## B2 RuTi, P = 1.5 GPa
r²SCAN results
volume: 14.4 Å³/atom
expt.: RuTi (Pm-3m) at ambient pressure: volume = 14.42 Å³/atom (diffraction)